DFT results

Crystal & Symmetry & System & Method & Mean atomic volume [Å^3/atom] & experiment \\
\hline
triclinic Na$_2$YKI$_5$Br & P1, no. 1 & - & PBEsol & 40 & - \\
RhAs & Pnma & - & HISS+SOC & 15 & volume = 15.09 Å³/atom (diffraction) \\
monoclinic Sc$_3$BiSeTe$_5$ & Cm, no. 8 & -1% equibiaxial strain in (100) & r2SCAN+rVV10 & 30 & - \\
α-NaFeO2-type SrHfN$_2$ & R$\bar{3}$m, no. 166 & - & r²SCAN & 14 & - \\